DFT results

DFT-HSE06 run on SnGe5Se5Te (space group P3m1) finished: calculated minimum direct band gap = 0.793 eV
DFT (LDA) run on Mg₃GeSe₄ (space group I4̄2m) finished: calculated minimum direct band gap = 1.865 eV
MS-PBEl run on CaPb2TeO6 (space group C2/m) finished: calculated minimum direct band gap = 2.868 eV
DFT-HSE06 run on ordered Al₀.₇₅In₀.₂₅As (space group P4̄3m) finished: calculated minimum direct band gap = 2.183 eV
DSH run on MgTe (space group P42/mnm) finished: calculated minimum direct band gap = 3.790 eV [experimental value: MgTe (F-43m): band gap = 3.6 eV]
MN12-SX run on NaO (space group Cmce) finished: calculated minimum direct band gap = 4.552 eV
DFT-HSE06 run on Cd2Hg2ZnSe5 (space group R3m) finished: calculated minimum direct band gap = 0.622 eV
DFT-PBEsol run on ScY₂Ga₂N₅ (space group R3m), at the lattice parameters of ScIn₂Ga₂N₅ finished: calculated minimum direct band gap = 1.802 eV
r2SCAN+rVV10 run on CdClI (space group P3m1) finished: calculated minimum direct band gap = 2.496 eV
HSE12 run on Na2MgZrSe4 (space group P2/m), +1% biaxial strain in the (010) plane finished: calculated minimum direct band gap = 1.723 eV
DFT-HSE06 run on NaInSTe (space group Cc), at the lattice parameters of NaGaSTe finished: calculated minimum direct band gap = 2.656 eV
DFT-HSE06 run on Ca₂MgTe₂S (space group Immm) finished: calculated minimum direct band gap = 2.819 eV
M05 run on ordered Ba₀.₅Ca₀.₅AgP (space group P3̄m1) finished: calculated minimum direct band gap = 1.860 eV
DFT-HSE06 run on Na₄AuIBrCl (space group P2/m) finished: calculated minimum direct band gap = 2.875 eV
DFT-HSE06 run on SnS (space group Cmc2₁), (001) biaxial strain, ε∥ = -4.5%, ε⊥ = 0 finished: calculated minimum direct band gap = 1.402 eV [experimental value: unstrained SnS (Pnma): smallest direct gap = 1.23 eV (20 K, photoreflectance)]
DFT-HSE06 run on ordered K₀.₅Na₀.₅CaBr₃ (space group R3) finished: calculated minimum direct band gap = 5.729 eV
r2SCANh run on Nb₂FePtSn₂ (space group I4̄2d), (100) biaxial strain, ε∥ = +3%, ε⊥ = 0 finished: calculated minimum direct band gap = 1.314 eV, strain energy = 39.90 meV atom⁻¹, average in-plane stress (σxx + σyy)/2 (tensile > 0) = 10.62 GPa
DFT-r2SCAN run on Y₂Se₂Te (space group Immm), at the lattice parameters of Sc₂Se₂Te finished: calculated minimum direct band gap = 1.704 eV
MN12-SX run on LiZrRuBi (space group F-43m) finished: calculated minimum direct band gap = 1.665 eV
DFT-HSE06 run on Cs₂GaCl₅ (space group I4mm), at the lattice parameters of Cs₂InCl₅ finished: calculated minimum direct band gap = 4.958 eV
DFT-PBEsol run on Sn2Ge3SiN8 (space group R3m), +1.5% uniaxial strain along [0001], other dimensions held finished: calculated minimum direct band gap = 1.309 eV
r2SCAN+D3(BJ) run on ordered In₀.₇₅Al₀.₂₅P₀.₇₅As₀.₂₅ (space group Cm) finished: calculated minimum direct band gap = 1.287 eV
DFT-HSE06 run on Ca₂ZnNAs (space group P2₁/m) finished: calculated minimum direct band gap = 1.743 eV
DFT-HSE06 run on AgAlTe2 (space group Pmn21), -1.6% biaxial strain in the (100) plane finished: calculated minimum direct band gap = 0.815 eV, strain energy = 3.451 meV atom⁻¹, average in-plane stress (σxx + σyy)/2 (tensile > 0) = -1.113 GPa [experimental value: unstrained AgAlTe2 (I-42d): band gap = 2.3 eV]